DFT results

r²SCAN run on AsBa₃InP₂ in Cmce finished: atomic volume = 33 Å^3/atom
r²SCAN+rVV10 run on Br₄Sb in P4̄3m finished: atomic volume = 34 Å^3/atom
r²SCAN+rVV10 run on Ge₂SnTe₃ in P3m1 finished: atomic volume = 29 Å^3/atom
r²SCAN+rVV10 run on HgSnTe₄Tl₂ in I4̄2m finished: atomic volume = 33 Å^3/atom; vs observed: volume 31.54 Å³/atom (175 K, diffraction)
HSE06+D3 run on Bi₂SrTe₄ in R3̄m finished: atomic volume = 34 Å^3/atom
r²SCANh run on GeO₆TiW in Cc finished: atomic volume = 12 Å^3/atom
r²SCANh run on Co₄Cu₃NaO₁₂ in Im3̄ finished: atomic volume = 9 Å^3/atom
r²SCAN run on BiHfPt₂ScSn in P4̄m2 finished: atomic volume = 22 Å^3/atom